Calculated properties

monoclinic Al2SSeTe [Cm], fixed Ga2SSeTe cell
functional: vdW-DF2
Hill-averaged shear modulus G$_H$: 16.91 GPa
VRH Young's modulus: 41.20 GPa
Poisson's ratio from the Hill-averaged bulk and shear moduli: 0.218
longitudinal sound speed in the polycrystalline material: 3.776 km s⁻¹
v$_t$ (polycrystal): 2.267 km s⁻¹

zircon-type ScVO$_4$, uniaxial ε_[001] = -3.6%, ε$_⊥$ = 0
functional: r2SCANh
theoretical min. direct gap: 4.092 eV
median ħω of optical transitions: 8.093 eV
observed: unstrained ScVO4 (I41/amd): optical gap 3.49 eV (77 K, lowest band of the luminescence excitation spectrum)

GaAlPAs [Pmm2], -2% biaxial strain in the (001) plane
functional: DFT (LDA)
strain energy per atom: 6.969 meV/atom
mean in-plane stress (negative in compression): -2.684 GPa

tetragonal CdSn$_3$O$_4$ [I4mm], at 4 GPa
functional: HSE06+D3
volume: 15 Å^3/atom

C26H17F2NO4 [P-1], at 2 GPa
functional: HSE06+D3(BJ)
remark: doubtful: the cell isn't fully relaxed
theoretical min. direct gap: 3.772 eV

TiCoNiAl [P4222]
functional: DFT-HSE06
volume: 12 Å^3/atom

monoclinic SnGeO$_2$ [Pc], biaxially strained by -0.5% in the (010) plane
functional: r2SCAN+rVV10
first-shell Ge bond distance (max.): 1.938 Å
ε$_⊥$ (normal to the (010) plane): 0.204 %

cubic BaPbScTiO$_6$ [F-43m]
functional: DFT-HSE06
softest optical mode frequency at q = 0 (negative if unstable): -574.4 cm-1